PET-MAD-S 1.6 (machine-learned potential) run on B2 Ru5 Ta3 in P4/mbm, -3.6% axial strain in the [110] direction finished: volume = 13.0 Å^3/atom
DFT (LDA) run on Pt1 Sn4 in Ccce, +1.5% isotropic strain within the (001) plane finished: volume = 23.4 Å^3/atom; vs measured: unstrained Pt1 Sn4 (Ccce): volume 23.39 Å³/atom (diffraction)
DFT-PBE run on N1 Ti1 W1 in P31m, -1.2% isotropic strain within the (0001) plane finished: volume = 12.1 Å^3/atom
revPBE run on wurtzite SiGe in P63mc finished: volume = 22.4 Å^3/atom
DFT-PBEsol run on Br3 Cs2 H3 Pb2 in Pmm2 finished: volume = 33.8 Å^3/atom
DFT-PBEsol run on Pt1 Si4 Zr1 in Amm2 finished: volume = 15.2 Å^3/atom
DFT (r2SCAN) run on Na2 Nb1 O6 Ta1 in Pmm2, 12 GPa finished: volume = 11.7 Å^3/atom
CHGNet 0.3.0 (machine-learned potential) run on HfSnSe4 in P4/mmm (remark: doubtful: it relaxed to a cell whose proportions differ from the given one's by over 8%) finished: volume = 25.5 Å^3/atom
vdW-DF2 run on CuAu-ordered CuInSe2, 0.5 GPa finished: volume = 28.3 Å^3/atom; vs measured: CuInSe2 (I-42d) at ambient pressure: volume 24.24 Å³/atom (diffraction)
DFT (r2SCAN) run on Co2 Ni1 Ru1 Si8 in Pmmm, +1.5% isotropic strain within the (001) plane finished: volume = 13.3 Å^3/atom
SevenNet-0 (machine-learned potential) run on SrCa6Sn in P4/mmm finished: volume = 38.3 Å^3/atom
DFT-PBEsol run on CaSn3Se2S2 in P4/mmm, +1% biaxial strain in the (001) plane finished: volume = 25.3 Å^3/atom
MACE-MPA-0 (machine-learned potential) run on Pb4 S3 Se1 in R-3m, 3 GPa finished: volume = 26.5 Å^3/atom
PET-OMAD-S (machine-learned potential) run on Ag1 Au3 In2 in C2/m, 4 GPa finished: volume = 18.0 Å^3/atom
PET-OMAD-S (machine-learned potential) run on Hf1 S8 Sn1 Ti2 in C2/m finished: volume = 20.7 Å^3/atom
DFT-PBEsol run on La1 Na1 O6 Ti2 in P4/mmm finished: volume = 11.5 Å^3/atom
DFT (r2SCAN) run on Ge1 Si1 Ti2 in Pmmm finished: volume = 15.3 Å^3/atom
DFT (LDA) run on Ge1 O1 in Cmc21, 1 GPa finished: volume = 13.4 Å^3/atom
DFT-PBEsol run on Ge2 Nb3 Si2 Zr1 in Pmm2, +0.8% isotropic strain within the (001) plane finished: volume = 16.6 Å^3/atom
DFT-PBE run on Al4 As3 Sb1 in P-43m finished: volume = 25.1 Å^3/atom
DFT-PBEsol run on Cu1 W1 in P4/nmm, +1.6% isotropic strain within the (100) plane finished: volume = 14.1 Å^3/atom
DFT-PBE run on Co1 Ni1 W2 in Pmmm, +2.25% isotropic strain within the (001) plane finished: volume = 13.7 Å^3/atom
MACE-MPA-0 (machine-learned potential) run on Ag1 Ca1 Ga1 Sb2 in P3m1, +2% isotropic strain within the (0001) plane finished: volume = 28.5 Å^3/atom
DFT (LDA) run on Br1 F1 Na1 in I4/mmm, 4.5 GPa finished: volume = 16.1 Å^3/atom